WTeO6, isolated sheet / DFT-PBEsol / a 3.764 Å / lattice constant b 3.764 Å / mean distance to the closest neighbouring atom 1.846 Å / thickness excluding van der Waals radii 6.473 Å
tetragonal AuBr (I41/amd), external pressure of 2 GPa / DFT-PBE / a 7.020 Å / calculated density 8.162 g/cc / mean distance to the closest neighbouring atom 2.452 Å / d_min(Br–first shell) 2.452 Å / maximum first-shell Br–neighbour separation r_max 2.452 Å / relative volume variation -13.67 %; vs observed: AuBr (I41/amd) at ambient pressure: a = 6.94, c = 9.252 Å (diffraction); AuBr (phase not stated) at ambient pressure: density 7.9 g/cm³
tetragonal ordered Zr0.25Ti0.75O2 (P-4m2), external pressure of 8 GPa / DFT-PBE / a 3.828 Å / length of lattice vector c 9.729 Å / calculated density 4.225 g/cc / mean distance to the closest neighbouring atom 1.956 Å / d_min(Ti–first shell) 1.943 Å / maximum first-shell Ti–neighbour separation r_max 1.981 Å
orthorhombic SiO2 (P212121), (100)-plane biaxial strain: -0.75% / DFT-PBE / a 7.080 Å / lattice constant b 7.133 Å / length of lattice vector c 7.134 Å / calculated density 2.215 g/cc / mean distance to the closest neighbouring atom 1.626 Å / d_min(O–first shell) 1.626 Å; vs observed: SiO2 (P212121): a = 7.09, b = 7.22, c = 7.3 Å (diffraction, on the paper's own axes); unstrained SiO2 (β-tridymite, P212121): density 2.239 g/cm³ (428 K)